Computed values

Calculations on the (01-15) surface of Hf2Mn3Ir (space group R-3m) with r2SCAN yield a surface energy of 2.23 J/m².
With r2SCAN, we obtain for orthorhombic Ni1 Sc1 Si3 (space group Cmmm, No. 65) a shear modulus of 88 GPa and a Young's modulus of 217 GPa.
With r2SCAN, we obtain for GaSe (space group Pnnm) a calculated band gap of 1.51 eV. Measurements on GaSe (ε) find a band gap of 2.0 eV (298 K, direct).
Calculations on a (001) slab of tetragonal N4 Ti4 V1 (space group I4/m, No. 87) with r2SCAN yield a work function of 2.99 eV.
With r2SCAN+U+rVV10, we obtain for Na2Ni3O5 (space group C2/m) a shear modulus of 73 GPa and a Young's modulus of 188 GPa.
With r2SCAN, we obtain for cubic Ba3 Bi1 O1 (space group Pm-3m, No. 221) a formation energy of -1.70 eV per atom.
With r2SCAN, we obtain for hexagonal Co3 Rh1 (space group P-6m2, No. 187) an energy of the cheapest swap of two unlike atoms of -0.28 eV.
Calculations on rhombohedral Bi2 Sn3 Te6 (space group R-3m, No. 166) with HSE06 yield a calculated band gap of 0.56 eV.
With r2SCAN+rVV10, we obtain for orthorhombic In1 Sb1 Se1 (space group Pbam, No. 55) (elements: metals) an energy of the cheapest swap of two unlike atoms of 1.63 eV.
Calculations on an interstitial F atom in hexagonal C2 Si1 V3 (space group P63/mmc, No. 194) with r2SCAN yield a binding energy of one added F atom of 0.94 eV, a volume that one added F atom takes up of 12.0 Å³ and a change of the cell's net moment with one F atom added of 5.74 μB.
With r2SCAN+rVV10, we obtain for tetragonal Hf2 O6 Ti1 (space group P42/mnm, No. 136) a calculated band gap of 3.09 eV.
Calculations on a neutral vacancy on the Ga sublattice in cubic Ga1 Sc1 (space group Pm-3m, No. 221) with r2SCAN yield a change of the net moment by a vacancy of 0.00 μB.
Calculations on monoclinic La2 Mn2 N1 Si2 (space group C2/m, No. 12) with r2SCAN yield a largest atomic moment of 3.02 μB, a magnetisation of 0.00 T, a size of the spin polarisation at Fermi level of 0.00 % and a lead of parallel spins over the best other order of -138 meV per magnetic atom.
Calculations on Ac2MnO5 (space group Pnma) with r2SCAN+rVV10 yield a formation energy of -3.21 eV per atom.
With r2SCAN, we obtain for the (100) surface of Ho2CdGe2 (space group P4/mbm) a surface energy of 1.18 J/m².
With r2SCAN+rVV10, we obtain for a (11-1) slab of monoclinic LaSbO4 (lanthanum orthoantimonate) (space group P21/c, No. 14) a surface energy of 0.78 J/m².
Calculations on monoclinic ZnC4N2H14Br4 (space group P21/c, No. 14) with HSE06 yield a calculated band gap of 4.18 eV.
Calculations on monoclinic Cs1 F7 Sb2 (space group C2/c, No. 15) with r2SCAN+rVV10 yield a volume of 17.4 Å³ per atom. Experiment gives Cs1 F7 Sb2 (C2/c) a volume of 18.57 Å³/atom (diffraction).
Calculations on an interstitial B atom in orthorhombic Mo3 Pd13 (space group Amm2, No. 38) with r2SCAN yield a binding energy of one added B atom of 0.31 eV, a volume that one added B atom takes up of 9.5 Å³ and a change of the cell's net moment with one B atom added of 0.00 μB.
With HSE06, we obtain for MgVO3 (space group R-3) a largest atomic moment of 0.74 μB, a magnetisation of 0.00 T and a lead of parallel spins over the best other order of -10 meV per magnetic atom.
Calculations on monoclinic Te2O5 (ditellurium pentoxide) (space group P21, No. 4) with G₀W₀@r2SCAN (with r2SCAN's spin-orbit coupling added) yield a calculated least direct gap by G0W0 with spin-orbit coupling of 4.16 eV and a calculated excess of the least direct gap over the band gap by G0W0 with spin-orbit coupling of 0.23 eV.
With HSE06, we obtain for triclinic Ba7 Cu4 La16 O40 Pt4 V1 (space group P1, No. 1) a density of 7.29 g/cm³ and an energy above competing phases of 103 meV/atom.
Calculations on monoclinic N4 Zr5 (space group C2/m, No. 12) with r2SCAN yield a formation energy of -1.75 eV per atom.
With r2SCAN+rVV10, we obtain for triclinic Ge1 Te3 Tl3 (space group P-1, No. 2) a formation energy of -0.29 eV per atom.